## monoclinic WMoS$_3$Se (space group Cm)
PBE results
remark: doubtful: it includes the strain energy of another functional's geometry
ΔH$_f$: -0.83 eV atom⁻¹

## orthorhombic NbSn$_2$ (space group Fddd)
PET-MAD-S 1.6 (machine-learned potential) results
ΔH$_f$: -0.11 eV atom⁻¹

## monoclinic AuCu$_3$Sn$_4$ (space group C2/m)
PBE results
ΔH$_f$: -0.07 eV atom⁻¹

## rhombohedral TaSiC$_2$ (space group R3m)
rev-vdW-DF2 results
remark: doubtful: it includes the strain energy of another functional's geometry
ΔH$_f$: 0.06 eV atom⁻¹

## monoclinic InGa$_2$Al$_3$As$_2$P$_4$ (space group Cm)
PET-OMat-S (machine-learned potential) results
ΔH$_f$: -0.44 eV atom⁻¹

## γ-Nb$_4$N$_3$ (space group I4/mmm)
PBE results
remark: doubtful: it includes the strain energy of another functional's geometry
ΔH$_f$: -0.99 eV atom⁻¹

## tetragonal Rb$_3$TaO$_8$ (space group I$\bar{4}$2m)
r2SCAN results
ΔH$_f$: -1.57 eV atom⁻¹

## Y4CaCdSe8 (space group F-43m)
PET-MAD-S 1.6 (machine-learned potential) results
ΔH$_f$: -1.98 eV atom⁻¹

## trigonal Al$_6$AsP$_2$Sb$_3$ (space group P31m)
SevenNet-0+D3(BJ) (machine-learned potential) results
ΔH$_f$: -0.26 eV atom⁻¹

## monoclinic TiV$_3$O$_8$ (space group C2/m)
r2SCAN+rVV10 results
remark: doubtful: it includes the strain energy of another functional's geometry
ΔH$_f$: -2.83 eV atom⁻¹

## orthorhombic ordered W$_{0.5}$Mo$_{0.5}$S$_2$ (space group Pmmn)
PET-OMat-S+D3(BJ) (machine-learned potential) results
ΔH$_f$: -0.98 eV atom⁻¹

## tetragonal Na$_2$PdH$_4$ (space group I4/mmm)
PBE results
remark: doubtful: it includes the strain energy of another functional's geometry
ΔH$_f$: -0.25 eV atom⁻¹

## WMoN2 (space group Imm2)
LDA results
remark: doubtful: it includes the strain energy of another functional's geometry
ΔH$_f$: -0.85 eV atom⁻¹

## tetragonal AgCuAl (space group I4mm)
PBE results
ΔH$_f$: -0.11 eV atom⁻¹

## tetragonal ordered Mo$_{0.5}$W$_{0.5}$O$_3$ (space group P4mm)
PBEsol results
ΔH$_f$: -2.07 eV atom⁻¹

## hexagonal La2O2S (space group P-3m1)
LDA results
remark: doubtful: it includes the strain energy of another functional's geometry
ΔH$_f$: -3.36 eV atom⁻¹
experiment: formation enthalpy -1724 kJ/mol, or -3.573 eV/atom (powder, average of compiled experimental values)

## trigonal Sn$_2$GeSi$_9$ (space group P31m)
PBEsol results
ΔH$_f$: 0.10 eV atom⁻¹

## orthorhombic Cs$_2$Pt$_3$S$_2$Se$_2$ (space group Fmm2)
PBE results
remark: doubtful: it includes the strain energy of another functional's geometry
ΔH$_f$: -0.69 eV atom⁻¹

## Sn$_2$GeTe$_5$Se, 2D sheet
LDA results
ΔH$_f$: 0.03 eV atom⁻¹

## hexagonal ordered Ta$_{0.5}$Nb$_{0.5}$C (space group P$\bar{6}$m2)
PET-OMat-S (machine-learned potential) results
ΔH$_f$: -0.50 eV atom⁻¹

## hexagonal NbCu (space group P6$_3$/mmc)
MACE-MPA-0 (machine-learned potential) results
ΔH$_f$: 0.60 eV atom⁻¹

## tetragonal ZrSiO$_4$ (space group I4$_1$/amd)
PBE results
remark: doubtful: it includes the strain energy of another functional's geometry
ΔH$_f$: -3.12 eV atom⁻¹
experiment: formation enthalpy -2033.4 kJ/mol (zircon, 298 K)

## monoclinic VSnS$_4$ (space group P2/m), 2D sheet, 1 ML
SevenNet-0 (machine-learned potential) results
remark: doubtful: it includes the strain energy of another functional's geometry
ΔH$_f$: -0.58 eV atom⁻¹

## orthorhombic Mg$_2$Zn$_2$S$_3$Te (space group Amm2)
LDA results
ΔH$_f$: -0.97 eV atom⁻¹